Q: What does RS-DDH give for Mo2S3Se (space group P-6m2)?
A: The computed widest gap near the Fermi level is 1.193 eV and the computed gap between filled and empty levels is 1.193 eV.
In the lab, Mo2S3Se (alloy, P63/mmc) shows an optical gap of 1.79 eV (1 layer, photoluminescence).